crystal	symmetry	case	lab value	theory	calculated minimum direct band gap [eV]
Mg6ZnO7	R-3m	-	-	DFT (PBEsol)	3.470
InGaAlAs3 (indium gallium aluminum arsenide)	P3m1, trigonal	in the InGaAlP3 lattice	-	DFT (PBE)	0.751
Br4 Ge1	P21/c, monoclinic	under 3 GPa	-	HSE06@PBE	3.993
TiO2-II	-	(100)-plane biaxial strain: -1.5%	unstrained TiO2 (anatase, I41/amd): smallest direct gap 3.5 eV	GFN1-xTB (tight binding)	2.008
Ge1 O6 Si2	C222, orthorhombic	-	-	DFT-LDA	4.380
SnGeSi2O8	Immm	+2% uniaxial strain along [100], other dimensions held	-	PBE0@PBE	4.931
ordered In0.5Ga0.25Al0.25P	Cm, monoclinic	-	-	GW (G0W0 from PBEsol)	1.934
rutile GeO2	P42/mnm, tetragonal	uniaxial strain ∥ [001]: -4.5%	unstrained GeO2 (rutile, P42/mnm): band gap 4.68 eV (10 K, optical absorption)	PBE+D3(BJ)	1.699
ordered Hf0.75Zr0.25O2	P-42m, tetragonal	(001)-plane biaxial strain: -1%	-	HSE06@PBE	6.552
B3 AlP	-	uniaxial strain ∥ [110]: -1.6%	unstrained AlP (F-43m): smallest direct gap 3.55 eV (300 K)	B3LYP	4.627
O4 Si1 Ti1	P21, monoclinic	-	-	DFT (PBEsol)	4.134
B3 MgTe	-	-	band gap 3.5 eV (quoted in the Experimental column of Table 1)	HSE06+D3(BJ)	3.252
S1 Se1 Sn1	-	ultrathin sheet, isotropic in-plane strain of +1%	-	HSE06@PBE	2.159
Al2 B1 In3 N6	P31m, trigonal	uniaxial strain ∥ [0001]: +1%	-	PBE0@PBE	2.378
CdI2	-	sheet, +1.5% biaxial strain in its plane	-	HSE06 hybrid DFT	3.753
InTe (indium telluride)	-	ultrathin sheet, in the InSe lattice	-	WC	1.790
SrTiO3 (strontium titanium oxide)	R3m, rhombohedral	in the BaTiO3 lattice	unstrained SrTiO3 (Pm-3m): smallest direct gap 3.74 eV (photoelectrolysis quantum efficiency)	r²SCAN0	5.911
ordered In0.5Al0.5P0.5As0.5	Pmm2, orthorhombic	(001)-plane biaxial strain: -3%	-	HSE06@PBE	1.873
AuBiBr4 (gold bismuth bromide)	Cmmm, orthorhombic	-	-	PBE+D3(BJ)	0.530
ordered Hf0.5Zr0.5Cl4	P2, monoclinic	+1.5% equibiaxial strain in (001), other strain components zero	-	optB88-vdW	3.447
Sr2TiSnO6 (strontium titanium tin oxide)	I4/m, tetragonal	uniaxial strain ∥ [001]: +3%	-	DFT (PBE)	2.764
S1 Se1 W1	P-3m1, trigonal	-	S1 Se1 W1 (alloy, P63/mmc): optical gap 1.77 eV (1 layer, micro-photoluminescence peak)	PBE+D3(BJ)	1.713
ordered Mg0.5Zn0.5O	R3m, rhombohedral	(0001)-plane biaxial strain: -1.5%	Mg0.5Zn0.5O (alloy, P63mc): band gap 4.5 eV (film)	HSE06@PBE	3.378
ordered In0.5Al0.5N	Cm, monoclinic	-	In0.5Al0.5N (alloy, wurtzite, P63mc): optical gap 2.56 eV (film, sputtered on sapphire, degenerate n-type 10^20-10^21 cm-3, Burstein-Moss shifted)	DFT (PBEsol)	1.189